At the HISS level, Mn substituting for Sn in SnSb2Te4 [R-3m] (1 in 4) shows a calculated max. energy gap near EF of 0.785 eV, a calculated ε(lowest unoccupied) − ε(highest occupied) of 0.785 eV, a M_tot per cell of 5 Bohr magnetons and a maximum site-projected spin moment of 4.703 Bohr magnetons.

At the HSE level, BaTa2As2O11 [R-3m] shows a calculated max. energy gap near EF of 4.435 eV and a calculated ε(lowest unoccupied) − ε(highest occupied) of 4.435 eV.

According to RS-DDH, neutral V_O (site 2 of 3) in barium strontium aluminum oxide BaSrAl₄O₈ [No. 44] (28-atom cell) has a calculated max. energy gap near EF of 5.405 eV and a calculated ε(lowest unoccupied) − ε(highest occupied) of 5.405 eV.

At the vdW-DF3-opt1 level, neutral Biᵢ in sodium lithium bismuth bromide NaLi₂BiBr₆ [No. 146] (40-atom cell) shows a calculated max. energy gap near EF of 1.937 eV and a calculated ε(lowest unoccupied) − ε(highest occupied) of 0.000 eV.

According to GW (G0W0@r2SCAN), Cu2InGaS4 [I-42m] has a calculated max. energy gap near EF of 0.940 eV and a calculated ε(lowest unoccupied) − ε(highest occupied) of 0.940 eV.

At the r²SCAN level, Cl_O in FHMgO [No. 62] (1 in 8) shows a calculated max. energy gap near EF of 4.942 eV and a calculated ε(lowest unoccupied) − ε(highest occupied) of 0.000 eV.

At the DD-RSH-CAM level, Cu₂MgS₄Si [No. 31] shows a calculated max. energy gap near EF of 3.755 eV and a calculated ε(lowest unoccupied) − ε(highest occupied) of 3.755 eV. Measurements on it find a band gap of 3.2 eV (orthorhombic).

At the CAM-B3LYP level, the calcium tungsten oxide CaWO₄ [No. 141] shows a calculated max. energy gap near EF of 9.283 eV and a calculated ε(lowest unoccupied) − ε(highest occupied) of 9.283 eV.

At the N12 level, neutral Cu_Ga (site 1 of 2) in copper gallium telluride CuGa₅Te₈ [No. 111] (28-atom cell) shows a calculated max. energy gap near EF of 0.327 eV and a calculated ε(lowest unoccupied) − ε(highest occupied) of 0.000 eV.

According to HSE, Sn substituting for Zn in InGaZnO4 [R3m] (1 in 4) has a calculated max. energy gap near EF of 1.833 eV and a calculated ε(lowest unoccupied) − ε(highest occupied) of 1.123 eV. In experiments on undoped InGaZnO4 (R-3m), the band gap is 3.27 eV (powder, optical gap).

According to r2SCAN+D4, neutral V_Se (next to 1 Ag) in calcium lanthanum silver selenide CaLaAgSe₃ [No. 11] (24-atom cell) has a calculated max. energy gap near EF of 0.982 eV and a calculated ε(lowest unoccupied) − ε(highest occupied) of 0.982 eV.

At the GGA-PBEsol level, a neutral N vacancy (next to 6 Y) in Y2Sc2GaN5 [R-3m] (30-atom cell) shows a calculated max. energy gap near EF of 0.675 eV and a calculated ε(lowest unoccupied) − ε(highest occupied) of 0.000 eV.

At the N12 level, the sodium calcium cobalt hydride NaCaCoH₆ [No. 216] shows a calculated max. energy gap near EF of 2.077 eV and a calculated ε(lowest unoccupied) − ε(highest occupied) of 2.077 eV.

According to TASK, the strontium bismuth oxide SrBi₂O₆ [No. 162] has a calculated max. energy gap near EF of 3.445 eV and a calculated ε(lowest unoccupied) − ε(highest occupied) of 2.235 eV. In the lab, it shows an optical gap of 2.0 eV (diffuse reflectance).

At the GGA-PBEsol level, Te_Mg in GeMgO₃ ilmenite (1 in 8) (remark: doubtful) shows a calculated max. energy gap near EF of 2.142 eV. In the lab, undoped GeMgO3 (Pbca) shows an optical gap of 5.68 eV (polycrystal, 295 K, diffuse reflectance).

According to DD-PBE0, neutral V_S (site 1 of 6) in cadmium mercury zinc sulfide CdHg₃Zn₂S₆ [No. 156] (36-atom cell) has a calculated max. energy gap near EF of 1.421 eV and a calculated ε(lowest unoccupied) − ε(highest occupied) of 1.421 eV.

At the HSE level, Ba3Er2O5Cl2 [I4/mmm] shows a calculated max. energy gap near EF of 4.813 eV, a calculated ε(lowest unoccupied) − ε(highest occupied) of 4.813 eV and a maximum site-projected spin moment of 2.955 Bohr magnetons.

At the HSE level, Re_Bi (6-fold site) in bismuth oxide BiO₂ [No. 2] (1 in 12) (remark: doubtful) shows a calculated max. energy gap near EF of 1.173 eV. Experimentally, undoped BiO2 (C2/c) has an optical gap of 2.0 eV (at an unstated temperature).

At the DD-r2SCANH level, Se_Si (site 1 of 2) in keatite (O₂Si) (1 in 12) shows a calculated max. energy gap near EF of 8.341 eV and a calculated ε(lowest unoccupied) − ε(highest occupied) of 8.341 eV. In the lab, undoped O2Si (phase not stated) shows a band gap of 9.0 eV (300 K).

According to HSE, AsGa₃InP₃ [No. 8] has a calculated max. energy gap near EF of 1.872 eV and a calculated ε(lowest unoccupied) − ε(highest occupied) of 1.872 eV.

At the r2SCANh level, the lanthanum silver oxide La₃AgO₆ [No. 10] (remark: doubtful) shows a calculated max. energy gap near EF of 2.246 eV.

At the HSE level, Ni_Mo in lanthanum molybdenum oxide La₂MoO₆ [No. 142] (1 in 4) shows a calculated max. energy gap near EF of 2.245 eV and a calculated ε(lowest unoccupied) − ε(highest occupied) of 1.373 eV. Experimentally, La2MoO6 (I41/acd) has an optical gap of 3.65 eV (at an unstated temperature, by reflection spectroscopy, on a powder).

At the evGW0@PBEsol level, neutral V_Se in Ga₂SSe₂ [No. 44] (45-atom cell) shows a calculated max. energy gap near EF of 2.510 eV and a calculated ε(lowest unoccupied) − ε(highest occupied) of 2.510 eV.

According to GGA-PBEsol, Zn_Cd in beryllium cadmium telluride BeCd₄Te₅ [No. 82] (1 in 12) has a calculated max. energy gap near EF of 1.114 eV and a calculated ε(lowest unoccupied) − ε(highest occupied) of 1.114 eV.

According to DFT-LDA, F_O (site 2 of 3) in AlB₂BiO₆ [No. 5] (1 in 24) has a calculated max. energy gap near EF of 3.531 eV and a calculated ε(lowest unoccupied) − ε(highest occupied) of 0.000 eV.

At the HSE level, the Mg-Ta-Ir-Zn compound MgTaIrZn [No. 216] shows a calculated max. energy gap near EF of 0.333 eV and a calculated ε(lowest unoccupied) − ε(highest occupied) of 0.333 eV.

According to HISS, Cl_F (site 4 of 6) in magnesium bismuth fluoride MgBi₂F₁₂ [No. 2] (1 in 24) has a calculated max. energy gap near EF of 5.690 eV and a calculated ε(lowest unoccupied) − ε(highest occupied) of 3.911 eV.

According to HSE, Pb₆S₂Se₃Te [No. 156] has a calculated max. energy gap near EF of 0.873 eV and a calculated ε(lowest unoccupied) − ε(highest occupied) of 0.873 eV.

At the MS-B86bl level, Na₆O₉S₂ [No. 139] (remark: doubtful: the cell isn't fully relaxed) shows a calculated max. energy gap near EF of 3.381 eV and a calculated ε(lowest unoccupied) − ε(highest occupied) of 3.381 eV.

According to GGA-PBEsol, Sn substituting for In (next to 2 As and 2 P) in InGa3P2As2 [Pmm2] (1 in 4) has a calculated max. energy gap near EF of 0.552 eV and a calculated ε(lowest unoccupied) − ε(highest occupied) of 0.000 eV.

According to GGA-PBEsol, N_O in barium scandium bismuth oxide Ba₂ScBiO₆ [No. 148] (1 in 18) (remark: doubtful) has a calculated max. energy gap near EF of 1.594 eV.

According to GGA-PBEsol, neutral Rhᵢ in rubidium potassium rhodium chloride Rb₂KRhCl₆ [No. 164] (30-atom cell) (remark: doubtful) has a calculated max. energy gap near EF of 0.543 eV.